DFT results

## Ba2CaReO6 (space group I4/m)
r2SCAN results
lattice constant a: 5.917 Å
lattice parameter c: 8.369 Å
mass density: 6.766 g/cc
average nearest-neighbor distance: 2.156 Å
smallest interatomic separation: 1.913 Å
observed: a = 5.896, c = 8.375 Å (diffraction)

## orthorhombic IrV₁₁ (space group Immm, #71), (001) surface plane, 18.7 Å thin film
PBEsol results
work function Φ: 4.8 eV